Relaxed structures from a DFT study of C on Zn's site in ZnS (F-43m)

They can include metastable forms and reference structures, such as a clean host or a free molecule. Learned potentials proposed many of the starting structures, and made any amorphous part.

A periodic cell (CS64Zn63), relaxed in r2SCAN:
128
Lattice="-10.7802 0 10.7802 0 10.7802 10.7802 -10.7802 10.7802 0" pbc="T T T"
Zn -2.532 2.582 0.345
Zn -5.388 2.711 2.706
Zn -0.137 2.806 2.74
Zn -2.778 5.532 2.801
Zn -7.831 10.482 2.963
S -6.755 6.761 4.041
S -9.505 9.43 4.027
S -12.182 12.126 4.03
S -4.071 4.073 4.072
Zn -2.726 2.697 5.394
Zn -5.403 5.436 5.41
Zn -8.107 8.109 5.382
Zn -10.819 10.83 5.388
Zn -5.353 10.784 5.435
Zn -8.088 13.468 5.439
Zn -10.79 16.157 5.415
S -6.753 4.067 6.728
S -9.463 6.769 6.703
S -12.152 9.441 6.714
S -6.738 9.436 6.74
S -14.852 12.127 6.739
S -12.151 14.81 6.747
S -4.045 6.762 6.758
S -9.443 12.116 6.755
Zn -10.564 2.792 7.859
Zn -8.069 5.476 8.036
Zn -5.424 2.697 8.075
Zn -10.806 8.116 8.07
Zn -5.369 8.117 8.112
Zn -13.495 10.786 8.075
Zn -8.08 10.782 8.1
Zn -2.682 10.767 8.121
Zn -10.789 13.481 8.093
Zn -5.33 13.473 8.149
Zn -13.482 16.176 8.101
S -9.469 4.155 9.352
S -12.153 6.757 9.413
S -6.729 6.753 9.437
S -14.851 9.438 9.418
S -9.439 9.43 9.431
S -17.565 12.104 9.398
S -12.14 12.122 9.427
S -6.73 12.123 9.444
S -14.847 14.807 9.425
S -9.43 14.813 9.433
S -12.139 17.509 9.434
S -4.017 9.447 9.464
Zn -8.162 2.722 10.596
C -11.595 1.567 10.707
Zn -5.44 5.34 10.779
Zn -10.82 5.454 10.793
Zn -13.495 8.11 10.77
Zn -8.082 8.096 10.784
Zn -16.187 10.809 10.756
Zn -10.788 10.782 10.777
Zn -5.391 10.781 10.796
Zn -13.48 13.48 10.771
Zn -8.085 13.475 10.783
Zn -10.786 16.173 10.772
Zn -13.447 18.858 10.851
S -10.132 1.628 11.614
S -9.422 6.743 12.131
S -14.86 6.776 12.121
S -17.532 9.421 12.083
S -12.129 9.427 12.131
S -6.73 9.417 12.137
S -14.827 12.117 12.114
S -9.431 12.116 12.126
S -17.621 14.733 12.09
S -12.136 14.815 12.122
S -6.731 14.816 12.128
S -14.869 17.465 12.112
S -9.434 17.512 12.114
S -12.138 20.244 12.077
S -4.081 12.076 12.213
S -12.184 4.271 12.255
Zn -16.178 13.47 13.428
Zn -8.088 16.188 13.449
Zn -10.863 18.89 13.357
Zn -16.182 8.105 13.478
Zn -10.777 8.086 13.482
Zn -13.476 10.779 13.472
Zn -8.08 10.773 13.474
Zn -10.779 13.476 13.46
Zn -18.891 16.139 13.476
Zn -13.493 16.165 13.46
Zn -16.179 18.826 13.481
Zn -13.473 21.435 13.47
S -14.821 9.441 14.835
S -9.411 9.408 14.821
S -17.509 12.131 14.834
S -12.113 12.111 14.809
S -6.712 12.112 14.803
S -20.216 14.785 14.841
S -14.837 14.789 14.802
S -9.424 14.827 14.797
S -17.524 17.458 14.818
S -12.138 17.511 14.791
S -12.117 6.788 14.887
S -14.851 20.155 14.853
Zn -13.468 13.453 16.139
Zn -8.036 13.491 16.101
Zn -10.789 16.183 16.119
Zn -13.465 8.129 16.222
Zn -10.762 10.763 16.153
Zn -16.164 16.139 16.174
Zn -18.863 18.817 16.173
Zn -13.484 18.819 16.173
Zn -16.176 21.534 16.172
S -9.317 12.089 17.417
S -12.089 9.439 17.546
S -14.781 12.126 17.547
S -17.478 14.778 17.546
S -12.122 14.802 17.487
S -14.8 17.449 17.538
S -20.205 17.477 17.525
S -17.498 20.158 17.498
Zn -18.843 16.148 18.863
Zn -13.471 16.097 18.91
Zn -16.163 18.821 18.851
Zn -21.492 18.871 18.926
Zn -18.899 21.429 18.876
S -11.528 11.766 19.903
S -17.447 17.433 20.213
S -14.659 14.663 20.321
S -20.187 20.174 20.252
Zn -16.089 16.078 21.547
Zn -18.875 18.803 21.471

A periodic cell (CS64Zn63, charge -2), relaxed in r2SCAN:
128
Lattice="-10.7802 0 10.7802 0 10.7802 10.7802 -10.7802 10.7802 0" pbc="T T T"
S -9.449 9.463 3.948
S -4.037 4.034 4.025
S -6.737 6.735 4.021
S -12.138 12.125 3.985
Zn -8.081 8.16 5.301
Zn -10.793 10.779 5.328
Zn -10.785 16.085 5.33
Zn -5.375 5.396 5.359
Zn -13.496 13.422 5.363
Zn -10.768 5.294 5.498
S -6.721 4.066 6.712
S -4.026 6.727 6.72
S -9.411 6.809 6.68
S -12.134 9.442 6.713
S -6.713 9.445 6.704
S -14.86 12.107 6.726
S -9.434 12.094 6.712
S -12.142 14.771 6.71
Zn -7.935 5.592 7.993
Zn -5.467 2.644 8.079
Zn -10.782 8.107 8.061
Zn -5.295 8.159 8.065
Zn -13.505 10.777 8.07
Zn -8.071 10.767 8.069
Zn -10.779 13.446 8.066
Zn -5.357 13.407 8.084
Zn -13.497 16.112 8.075
Zn -8.082 16.098 8.051
Zn -10.753 18.723 8.057
Zn -10.49 2.813 8.446
Zn -9.014 0.385 8.896
S -12.14 6.776 9.419
S -6.622 6.84 9.439
S -14.856 9.429 9.41
S -9.421 9.425 9.433
S -17.631 12.146 9.448
S -12.131 12.103 9.425
S -6.723 12.079 9.448
S -14.858 14.771 9.419
S -9.435 14.771 9.432
S -12.174 17.429 9.429
S -9.194 4.412 9.476
S -3.978 9.434 9.462
C -10.452 1.454 9.961
Zn -16.243 10.792 10.717
Zn -8.072 18.702 10.726
Zn -7.972 2.914 10.78
Zn -10.765 5.489 10.787
Zn -13.507 8.11 10.762
Zn -8.053 8.099 10.795
Zn -5.356 10.742 10.813
Zn -10.778 10.772 10.783
Zn -2.681 13.332 10.785
Zn -8.079 13.438 10.785
Zn -13.488 13.455 10.779
Zn -10.789 16.144 10.785
Zn -5.369 16.08 10.782
Zn -16.111 16.202 10.78
Zn -13.377 18.89 10.852
S -20.465 12.347 11.654
S -12.186 4.101 12.029
S -17.562 9.389 12.044
S -14.854 6.741 12.101
S -12.13 9.422 12.13
S -14.84 12.092 12.107
S -9.425 12.095 12.147
S -12.136 14.775 12.143
S -9.407 6.78 12.174
S -6.717 9.411 12.172
S -4.067 12.073 12.209
S -6.731 14.764 12.155
S -17.425 14.887 12.207
S -9.429 17.417 12.175
S -14.783 17.492 12.164
S -12.075 20.137 12.215
Zn -19.082 10.782 13.137
Zn -10.875 2.705 13.326
Zn -13.503 5.399 13.437
Zn -16.208 8.105 13.438
Zn -10.769 8.109 13.511
Zn -13.476 10.781 13.472
Zn -8.076 10.758 13.521
Zn -16.136 13.437 13.514
Zn -10.783 13.447 13.501
Zn -5.404 13.417 13.524
Zn -13.47 16.126 13.522
Zn -8.09 16.106 13.507
Zn -18.864 16.177 13.514
Zn -16.148 18.818 13.518
Zn -10.837 18.772 13.498
Zn -13.455 21.419 13.467
S -17.603 12.049 14.683
S -20.24 14.733 14.736
S -12.13 6.708 14.798
S -14.827 9.414 14.8
S -12.123 12.094 14.846
S -9.414 9.41 14.866
S -6.737 12.089 14.879
S -14.773 14.742 14.893
S -9.428 14.766 14.87
S -12.113 17.406 14.921
S -17.505 17.479 14.867
S -14.838 20.166 14.882
Zn -16.173 10.807 16.114
Zn -18.864 13.412 16.099
Zn -13.459 8.073 16.151
Zn -10.732 10.787 16.219
Zn -8.091 13.414 16.233
Zn -16.151 16.117 16.194
Zn -13.481 18.809 16.19
Zn -13.389 13.443 16.286
Zn -18.809 18.87 16.256
Zn -16.247 21.435 16.256
S -20.205 17.393 17.445
S -12.077 9.366 17.502
S -17.509 14.716 17.489
S -14.759 12.043 17.557
S -9.47 12.156 17.564
S -14.809 17.454 17.556
S -17.597 20.221 17.623
S -12.028 14.716 17.72
Zn -16.231 18.854 18.817
Zn -13.292 10.729 18.928
Zn -13.461 16.115 18.901
S -14.795 14.728 20.233
S -17.465 17.383 20.181
S -20.31 19.868 20.302
S -12.149 11.634 20.749

A periodic cell (CS64Zn63, charge -1, atomic moments summing to 0.5 μB), relaxed in r2SCAN:
128
Lattice="-10.7802 0 10.7802 0 10.7802 10.7802 -10.7802 10.7802 0" pbc="T T T"
Zn -2.396 2.584 0.397
Zn -5.366 2.711 2.712
Zn -8.18 10.668 2.656
Zn -2.763 5.556 2.809
S -6.759 6.767 4.044
S -9.524 9.423 4.02
S -12.164 12.15 4.035
S -4.065 4.093 4.077
Zn -8.031 2.703 5.346
Zn -2.716 2.711 5.39
Zn -5.408 5.447 5.416
Zn -8.118 8.124 5.366
Zn -10.825 10.819 5.382
Zn -8.074 13.459 5.425
Zn -10.772 16.181 5.423
S -6.745 4.071 6.738
S -9.452 6.766 6.712
S -12.148 9.435 6.727
S -6.751 9.445 6.731
S -14.842 12.138 6.747
S -12.14 14.826 6.747
S -4.044 6.772 6.762
S -9.445 12.117 6.751
Zn -5.431 2.694 8.094
Zn -8.092 5.44 8.061
Zn -10.795 8.104 8.077
Zn -5.38 8.131 8.107
Zn -13.494 10.784 8.079
Zn -8.08 10.79 8.1
Zn -10.786 13.482 8.092
Zn -13.475 16.187 8.106
Zn -2.626 10.775 8.185
S -9.491 4.125 9.369
S -12.143 6.762 9.428
S -6.736 6.754 9.43
S -14.845 9.439 9.43
S -9.435 9.435 9.437
S -17.58 12.135 9.425
S -12.139 12.124 9.433
S -14.843 14.816 9.431
S -9.425 14.809 9.438
S -12.13 17.515 9.441
S -4.02 9.439 9.477
S -6.722 12.122 9.453
Zn -8.241 2.697 10.699
C -11.513 1.538 10.825
Zn -16.042 5.276 10.773
Zn -10.798 5.449 10.799
Zn -5.439 5.353 10.784
Zn -13.493 8.103 10.779
Zn -8.068 8.106 10.79
Zn -16.208 10.807 10.754
Zn -10.783 10.786 10.783
Zn -5.363 10.801 10.812
Zn -13.488 13.477 10.779
Zn -8.072 13.479 10.791
Zn -10.781 16.174 10.779
Zn -13.447 18.855 10.863
S -20.746 12.269 11.79
S -14.865 6.788 12.135
S -9.41 6.763 12.139
S -17.566 9.444 12.086
S -12.127 9.431 12.132
S -6.713 9.428 12.143
S -14.839 12.117 12.12
S -9.422 12.12 12.133
S -17.61 14.761 12.095
S -12.133 14.808 12.128
S -6.711 14.816 12.135
S -14.865 17.461 12.131
S -9.425 17.5 12.127
S -12.124 20.21 12.094
S -4.041 12.101 12.21
S -12.128 4.306 12.313
Zn -16.226 13.453 13.444
Zn -10.88 18.854 13.391
Zn -10.831 2.806 13.521
Zn -16.219 8.137 13.472
Zn -10.768 8.099 13.493
Zn -13.479 10.783 13.475
Zn -8.065 10.78 13.482
Zn -10.776 13.475 13.474
Zn -13.505 16.139 13.482
Zn -18.871 16.161 13.479
Zn -8.08 16.176 13.459
Zn -16.166 18.837 13.494
Zn -13.439 21.451 13.459
S -14.839 9.45 14.828
S -9.397 9.418 14.831
S -17.614 12.094 14.755
S -12.113 12.109 14.819
S -6.697 12.118 14.811
S -14.85 14.757 14.813
S -9.416 14.82 14.811
S -17.505 17.47 14.838
S -12.143 17.472 14.82
S -12.112 6.81 14.903
S -20.189 14.819 14.865
S -14.823 20.166 14.855
Zn -13.471 8.153 16.227
Zn -16.197 10.802 16.157
Zn -10.746 10.774 16.175
Zn -13.479 13.435 16.172
Zn -16.16 16.123 16.189
Zn -10.78 16.158 16.158
Zn -18.85 18.831 16.188
Zn -13.479 18.81 16.182
Zn -16.159 21.536 16.174
S -9.312 12.095 17.439
S -12.081 9.44 17.55
S -14.793 12.083 17.548
S -12.116 14.787 17.498
S -20.182 17.483 17.545
S -17.476 20.166 17.512
S -17.463 14.754 17.559
S -14.79 17.436 17.551
Zn -10.672 13.465 18.744
Zn -16.066 13.459 18.947
Zn -18.821 16.138 18.874
Zn -13.448 16.081 18.923
Zn -16.15 18.814 18.863
Zn -21.48 18.892 18.94
Zn -18.887 21.443 18.891
S -11.492 11.698 19.985
S -17.41 17.404 20.227
S -14.612 14.645 20.344
S -20.131 20.139 20.259
Zn -18.837 18.775 21.479

A periodic cell (CS64Zn63, charge +1, atomic moments summing to 0.6 μB), relaxed in r2SCAN:
128
Lattice="-10.7802 0 10.7802 0 10.7802 10.7802 -10.7802 10.7802 0" pbc="T T T"
Zn -2.705 2.675 0.128
Zn -8.129 8.106 0.107
Zn -0.128 2.676 2.704
Zn -2.706 5.404 2.704
Zn -5.382 8.08 2.702
Zn -8.132 10.671 2.671
S -4.039 4.039 4.039
S -6.741 6.742 4.038
S -9.481 9.404 4.033
S -12.158 12.076 4.039
Zn -8.061 2.727 5.351
Zn -2.695 2.688 5.386
Zn -5.385 5.401 5.383
Zn -8.096 8.088 5.383
Zn -2.703 8.08 5.382
Zn -10.797 10.761 5.405
Zn -5.407 10.771 5.405
Zn -8.113 13.446 5.408
Zn -10.79 16.16 5.407
S -6.731 4.055 6.728
S -9.446 6.738 6.729
S -4.038 6.741 6.741
S -12.149 9.411 6.742
S -6.746 9.42 6.744
S -14.822 12.117 6.73
S -12.137 14.816 6.744
S -9.455 12.103 6.756
Zn -8.057 0.081 8.057
Zn -10.706 2.711 8.067
Zn -5.352 2.728 8.056
Zn -8.065 5.429 8.06
Zn -10.788 8.084 8.085
Zn -5.385 8.087 8.095
Zn -0.108 8.101 8.125
Zn -2.679 10.67 8.13
Zn -13.477 10.776 8.085
Zn -8.1 10.761 8.099
Zn -5.409 13.446 8.113
Zn -10.799 13.463 8.098
Zn -13.473 16.179 8.095
Zn -8.113 16.154 8.113
S -9.416 4.077 9.414
S -12.14 6.731 9.432
S -6.731 6.737 9.443
S -14.829 9.422 9.432
S -9.445 9.418 9.445
S -17.477 12.148 9.412
S -12.14 12.115 9.443
S -14.82 14.83 9.444
S -4.035 9.403 9.482
S -6.756 12.103 9.456
S -9.454 14.804 9.454
S -12.153 17.526 9.48
C -10.406 0.363 10.409
Zn -8.064 2.715 10.702
Zn -10.766 5.424 10.763
Zn -13.478 8.086 10.781
Zn -8.086 8.083 10.787
Zn -16.139 10.797 10.767
Zn -10.788 10.774 10.788
Zn -5.407 10.76 10.798
Zn -13.476 13.476 10.786
Zn -8.099 13.463 10.799
Zn -16.203 16.14 10.798
Zn -10.797 16.158 10.796
Zn -5.409 16.16 10.789
Zn -13.491 18.85 10.907
S -20.376 11.966 11.777
S -12.118 4.064 12.117
S -14.831 6.73 12.12
S -9.433 6.73 12.139
S -17.499 9.442 12.115
S -12.136 9.423 12.136
S -6.743 9.41 12.15
S -14.827 12.128 12.138
S -9.444 12.115 12.14
S -17.565 14.774 12.145
S -12.147 14.819 12.147
S -6.745 14.816 12.137
S -4.04 12.075 12.158
S -14.878 17.461 12.171
S -9.48 17.527 12.153
S -12.154 20.187 12.153
Zn -10.782 8.085 13.477
Zn -13.477 10.779 13.476
Zn -8.086 10.775 13.477
Zn -16.198 13.443 13.493
Zn -10.787 13.476 13.476
Zn -5.386 13.469 13.475
Zn -18.897 16.146 13.491
Zn -13.512 16.137 13.511
Zn -8.096 16.18 13.472
Zn -16.204 18.829 13.511
Zn -10.907 18.851 13.491
Zn -13.491 21.433 13.49
S -12.121 6.73 14.83
S -14.83 9.439 14.83
S -9.433 9.422 14.829
S -17.591 12.083 14.793
S -12.139 12.128 14.827
S -6.731 12.118 14.822
S -20.251 14.756 14.8
S -9.445 14.83 14.82
S -14.861 14.773 14.861
S -17.565 17.479 14.86
S -12.172 17.461 14.877
S -14.878 20.168 14.878
Zn -10.769 10.798 16.139
Zn -13.494 13.444 16.197
Zn -16.198 16.143 16.197
Zn -10.8 16.139 16.202
Zn -18.898 18.85 16.195
Zn -13.512 18.829 16.203
Zn -16.201 21.544 16.2
S -12.117 9.443 17.501
S -9.414 12.147 17.478
S -17.547 14.791 17.547
S -14.795 12.084 17.59
S -12.145 14.773 17.566
S -20.252 17.545 17.589
S -14.861 17.479 17.565
S -17.562 20.193 17.562
Zn -13.492 16.145 18.896
Zn -16.196 18.849 18.898
S -14.801 14.755 20.251
S -17.591 17.546 20.253
S -11.777 11.963 20.381
S -20.365 20.563 20.366

A periodic cell (CS27Zn26, charge +2), relaxed in r2SCAN with forces of up to 0.21 eV/Å left:
54
Lattice="-8.0852 0 8.0852 0 8.0852 8.0852 -8.0852 8.0852 0" pbc="T T T"
Zn -2.687 2.596 0.15
Zn -5.239 5.216 0.176
Zn -8.005 5.446 2.596
Zn -2.738 5.335 2.672
Zn -2.951 0.188 2.944
S -4.1 4.003 4.026
S -6.759 6.748 4.012
S -9.447 9.419 4.062
Zn -7.943 2.928 5.183
Zn -0.147 5.3 5.346
Zn -2.787 7.957 5.335
Zn -2.77 2.659 5.383
Zn -10.797 5.415 5.44
Zn -5.461 5.363 5.357
Zn -8.122 8.045 5.394
Zn -5.398 10.753 5.431
Zn -5.527 0.146 5.45
S -4.127 6.705 6.72
S -6.768 9.39 6.721
S -9.491 12.064 6.739
S -6.767 4.027 6.769
S -9.463 6.736 6.766
S -12.201 9.437 6.779
C -0.413 7.683 7.706
Zn -2.805 5.322 7.973
Zn -8.133 10.703 8.049
Zn -8.143 5.372 8.091
Zn -5.495 8.024 8.076
Zn -10.831 8.077 8.08
Zn -13.523 10.783 8.189
S -9.284 14.989 9.055
S -9.492 9.422 9.423
S -4.135 9.364 9.435
S -6.788 12.069 9.386
S -9.425 3.981 9.463
S -12.158 6.744 9.461
S -6.801 6.699 9.45
S -14.83 9.436 9.472
S -12.133 12.198 9.476
Zn -8.175 8.055 10.733
Zn -5.447 5.417 10.82
Zn -13.496 8.167 10.796
Zn -16.105 10.763 10.805
Zn -10.795 10.799 10.764
Zn -5.447 10.767 10.766
S -9.466 12.237 12.048
S -9.479 6.691 12.104
S -6.834 9.423 12.085
S -12.078 9.455 12.178
S -14.817 12.145 12.219
S -12.255 14.835 12.265
S -12.062 12.035 14.861
S -9.272 9.051 15.021
S -15.221 14.979 15.032

A periodic cell (CS27Zn26), relaxed in r2SCAN with forces of up to 0.14 eV/Å left:
54
Lattice="-8.0852 0 8.0852 0 8.0852 8.0852 -8.0852 8.0852 0" pbc="T T T"
Zn -2.649 2.679 0.052
Zn -5.397 2.747 2.684
Zn -0.019 2.681 2.672
Zn -10.799 8.088 2.726
S -4.036 4.069 4.049
S -6.751 6.753 4.041
S -9.439 9.448 4.058
Zn -8.037 2.68 5.434
Zn -2.675 2.744 5.407
Zn -10.771 5.378 5.401
Zn -5.378 5.432 5.386
Zn -13.447 8.092 5.374
Zn -8.087 8.107 5.398
Zn -2.626 8.074 5.458
S -6.723 4.074 6.744
S -9.431 6.743 6.738
S -12.11 9.449 6.73
S -6.736 9.443 6.747
S -4.032 6.751 6.764
S -9.414 12.172 6.756
Zn -5.408 2.686 8.064
Zn -8.076 5.423 8.09
C -16.153 8.094 8.097
Zn -10.769 8.109 8.082
Zn -5.388 8.109 8.099
Zn -8.079 10.808 8.091
Zn -10.771 13.505 8.135
S -14.985 9.342 9.257
S -9.421 4.074 9.445
S -6.724 6.744 9.447
S -12.125 6.755 9.419
S -9.421 9.444 9.437
S -12.143 12.094 9.442
S -6.745 12.174 9.427
S -4.045 9.447 9.455
S -9.465 14.886 9.463
Zn -13.529 8.09 10.725
Zn -10.782 5.43 10.791
Zn -8.069 8.111 10.783
Zn -10.78 10.775 10.801
Zn -13.472 13.469 10.787
Zn -8.128 13.509 10.778
S -9.404 6.75 12.136
S -12.118 9.389 12.139
S -6.712 9.451 12.124
S -14.819 12.094 12.116
S -12.121 14.797 12.141
S -9.417 12.089 12.166
Zn -13.456 10.776 13.476
Zn -16.121 13.511 13.491
S -12.091 12.09 14.842
S -14.797 14.903 14.809
S -9.231 9.319 15.024
Zn -13.478 13.511 16.134

A periodic cell (CS27Zn26, charge -2), relaxed in r2SCAN with forces of up to 0.14 eV/Å left:
54
Lattice="-8.0852 0 8.0852 0 8.0852 8.0852 -8.0852 8.0852 0" pbc="T T T"
Zn -5.452 5.473 0.056
Zn -0.061 2.585 2.549
Zn -5.476 8.048 2.638
Zn -2.688 5.397 2.724
S -6.789 6.703 4.03
S -9.445 9.411 4.012
S -4.053 4.044 4.051
Zn -5.504 10.824 5.347
Zn -5.481 5.343 5.393
Zn -13.318 8.099 5.357
Zn -8.109 8.073 5.377
Zn -2.86 8.152 5.38
Zn -10.671 10.84 5.361
Zn -7.659 1.853 6.235
S -9.449 6.704 6.731
S -4.148 6.697 6.736
S -6.797 9.438 6.747
S -11.96 9.472 6.686
S -6.746 3.985 6.8
S -9.43 12.188 6.775
C -14.698 8.707 7.475
Zn -2.871 10.824 8.039
Zn -8.117 5.344 8.082
Zn -10.739 8.098 8.091
Zn -5.436 8.09 8.095
Zn -13.363 10.764 8.071
Zn -8.1 10.829 8.121
Zn -2.698 5.491 8.157
S -14.824 9.267 9.205
S -9.523 4.023 9.405
S -6.8 6.726 9.441
S -9.393 14.867 9.399
S -12.099 6.746 9.454
S -4.137 9.442 9.476
S -9.435 9.452 9.47
S -12.124 12.133 9.464
S -6.773 12.167 9.479
Zn -2.686 8.035 10.692
Zn -5.447 5.368 10.785
Zn -8.103 8.106 10.833
Zn -5.47 10.794 10.831
Zn -8.306 13.46 10.819
Zn -10.769 10.844 10.87
S -12.281 9.46 12.057
S -14.967 12.149 12.098
S -12.109 14.765 12.095
S -9.503 6.791 12.167
S -6.723 9.376 12.187
S -9.384 12.022 12.236
Zn -10.764 13.386 13.428
Zn -8.107 5.571 13.602
S -12.292 12.204 14.797
S -9.77 9.391 14.899
S -14.759 15.09 14.981

A periodic cell (CS27Zn26, charge -2), relaxed in r2SCAN with forces of up to 0.13 eV/Å left:
54
Lattice="-8.0852 0 8.0852 0 8.0852 8.0852 -8.0852 8.0852 0" pbc="T T T"
Zn -5.443 8.185 2.741
S -4.035 4.075 3.994
S -6.743 6.715 4.08
S -9.443 9.443 4.071
Zn -2.71 2.735 5.382
Zn -10.724 5.289 5.45
Zn -5.428 5.351 5.398
Zn -8.077 8.099 5.397
Zn -7.704 2.386 5.483
Zn -2.784 8.04 5.489
S -12.148 9.461 6.723
S -9.459 12.179 6.727
S -6.698 4.028 6.796
S -4.123 6.614 6.794
S -9.42 6.747 6.767
S -6.734 9.442 6.773
Zn -10.648 2.669 8.047
Zn -13.752 5.856 7.979
Zn -8.062 5.393 8.092
Zn -10.79 8.141 8.08
Zn -5.388 8.068 8.106
Zn -8.076 10.867 8.075
Zn -13.546 10.709 8.206
Zn -10.777 13.485 8.218
S -12.168 6.848 9.434
S -3.966 9.397 9.385
S -9.42 9.485 9.421
S -6.732 12.257 9.357
S -9.4 4.057 9.461
S -6.726 6.708 9.474
S -14.884 9.405 9.498
S -12.121 12.061 9.524
S -9.392 14.678 9.559
Zn -5.284 10.899 10.547
Zn -10.822 5.444 10.7
Zn -10.697 16.101 10.746
Zn -8.079 8.13 10.774
Zn -16.102 10.778 10.822
Zn -13.452 13.457 10.841
Zn -10.735 10.779 10.9
Zn -8.15 13.366 10.908
S -6.523 9.476 11.826
S -9.538 6.81 12.05
S -12.139 9.445 12.232
S -14.849 12.195 12.241
S -12.051 14.764 12.171
S -9.309 11.909 12.355
Zn -5.325 8.15 13.326
Zn -8.203 5.529 13.445
Zn -13.44 10.859 13.569
C -8.034 8.805 14.522
S -15.225 15.399 14.519
S -12.13 12.184 14.942
S -9.605 8.846 15.298

A periodic cell (CS27Zn26, charge -2), relaxed in r2SCAN with forces of up to 0.16 eV/Å left:
54
Lattice="-8.0852 0 8.0852 0 8.0852 8.0852 -8.0852 8.0852 0" pbc="T T T"
Zn -7.697 6.218 1.876
Zn -0.042 2.536 2.567
Zn -2.589 5.333 2.782
S -6.754 6.776 3.992
S -9.516 9.396 4.021
S -4.066 4.04 4.067
Zn -8.122 8.074 5.337
Zn -2.676 2.724 5.397
Zn -5.497 5.392 5.354
Zn -5.463 10.761 5.371
Zn -5.444 0.049 5.487
Zn -2.705 8.143 5.522
Zn -8.077 13.629 5.597
S -6.797 4.003 6.718
S -9.441 6.707 6.712
S -4.168 6.715 6.73
S -6.827 9.425 6.744
S -12.078 9.439 6.755
S -9.496 12.171 6.793
Zn -5.467 2.624 8.042
Zn -13.285 5.334 8.115
Zn -2.893 5.345 8.147
Zn -8.124 5.351 8.082
Zn -10.715 8.085 8.091
Zn -5.461 8.091 8.102
Zn -2.686 10.646 8.051
Zn -8.108 10.845 8.112
C -14.833 7.48 8.723
S -14.787 9.174 9.282
S -9.464 3.977 9.419
S -6.728 12.191 9.395
S -11.912 6.66 9.469
S -6.813 6.723 9.457
S -9.432 9.457 9.463
S -4.165 9.455 9.473
S -12.296 12.017 9.482
S -9.845 14.761 9.52
Zn -5.512 5.335 10.832
Zn -13.342 8.012 10.754
Zn -8.115 8.107 10.843
Zn -5.494 10.835 10.814
Zn -2.902 8.039 10.853
Zn -10.791 10.83 10.862
S -9.422 12.153 12.096
S -9.442 6.76 12.221
S -12.14 9.414 12.164
S -6.784 9.453 12.193
S -14.973 12.077 12.167
S -12.305 14.769 12.24
Zn -10.78 13.404 13.418
Zn -8.324 10.753 13.52
S -12.112 12.035 14.792
S -9.373 9.309 14.947
S -14.706 14.97 15.144

A periodic cell (CS27Zn26, charge +1, atomic moments summing to 0.6 μB), relaxed in r2SCAN:
54
Lattice="-8.0852 0 8.0852 0 8.0852 8.0852 -8.0852 8.0852 0" pbc="T T T"
Zn -2.709 2.711 0.085
C -0.372 0.343 0.381
Zn -2.732 0.101 2.732
Zn -5.438 2.743 2.726
Zn -0.09 2.716 2.715
Zn -7.998 5.424 2.683
Zn -2.735 5.442 2.729
Zn -5.416 8 2.679
S -4.072 4.07 4.074
S -6.773 6.776 4.084
S -9.47 9.469 4.101
Zn -7.973 2.716 5.381
Zn -2.731 2.742 5.439
Zn -5.405 5.423 5.401
Zn -2.684 7.994 5.41
Zn -8.127 8.133 5.441
S -9.454 6.734 6.739
S -12.148 9.404 6.734
S -6.738 9.457 6.739
S -9.408 12.153 6.738
S -6.769 4.086 6.768
S -4.083 6.773 6.773
Zn -5.385 2.717 7.973
Zn -2.685 5.422 7.995
Zn -8.129 5.442 8.127
Zn -10.785 8.093 8.092
Zn -5.441 8.133 8.124
Zn -8.092 10.794 8.091
S -15.183 9.266 9.281
S -9.298 15.175 9.303
S -12.151 6.728 9.404
S -9.424 9.422 9.427
S -12.105 12.112 9.389
S -6.736 12.153 9.408
S -9.468 4.089 9.467
S -6.736 6.732 9.452
S -4.097 9.467 9.468
Zn -8.091 8.091 10.783
Zn -10.765 10.766 10.761
Zn -13.459 13.462 10.756
S -9.405 6.724 12.148
S -12.107 9.384 12.108
S -6.73 9.405 12.144
S -14.791 12.057 12.06
S -9.392 12.109 12.104
S -12.07 14.791 12.07
Zn -13.455 10.761 13.453
Zn -16.067 13.468 13.46
Zn -10.758 13.462 13.457
Zn -13.471 16.074 13.469
S -12.057 12.054 14.789
S -14.78 14.777 14.782
S -9.272 9.261 15.187
Zn -13.459 13.465 16.065

A periodic cell (CS27Zn26, charge +2), relaxed in HSE06 with forces of up to 0.12 eV/Å left:
54
Lattice="-8.0852 0 8.0852 0 8.0852 8.0852 -8.0852 8.0852 0" pbc="T T T"
Zn -5.357 5.379 0.137
Zn -2.771 2.779 0.156
Zn -5.355 2.731 2.65
Zn -5.345 7.954 2.727
Zn -0.161 2.78 2.769
S -4.018 4.062 4.02
S -6.766 6.719 4.019
S -9.442 9.393 4.023
Zn -5.313 0.132 5.313
Zn -7.957 2.765 5.317
Zn -0.142 5.373 5.35
Zn -2.74 7.953 5.336
Zn -2.649 2.732 5.356
Zn -10.789 5.386 5.423
Zn -5.357 5.435 5.358
Zn -8.068 8.095 5.383
Zn -5.42 10.761 5.419
S -6.716 4.08 6.717
S -9.424 6.741 6.714
S -6.746 9.421 6.747
S -12.075 9.45 6.716
S -4.018 6.72 6.769
S -9.443 12.149 6.767
C -7.678 0.383 7.681
Zn -5.318 2.764 7.956
Zn -8.049 5.458 8.048
Zn -10.71 8.121 8.054
Zn -5.384 8.097 8.069
Zn -8.071 10.795 8.073
Zn -10.786 13.475 8.193
S -15.02 9.225 9.055
S -9.401 4.092 9.397
S -6.714 6.742 9.424
S -12.075 6.773 9.403
S -4.021 9.394 9.443
S -9.424 9.459 9.425
S -6.764 12.149 9.446
S -9.441 14.802 9.444
S -12.194 12.059 9.476
Zn -8.054 8.122 10.711
Zn -10.769 5.41 10.768
Zn -5.426 5.386 10.788
Zn -10.79 10.752 10.788
Zn -8.19 13.473 10.786
Zn -10.777 16.062 10.776
S -9.405 6.776 12.076
S -12.151 9.401 12.144
S -6.716 9.451 12.078
S -14.855 12.121 12.16
S -9.475 12.059 12.193
S -12.187 14.779 12.188
S -12.161 12.124 14.857
S -9.054 9.219 15.025
S -15.006 15.181 15.003
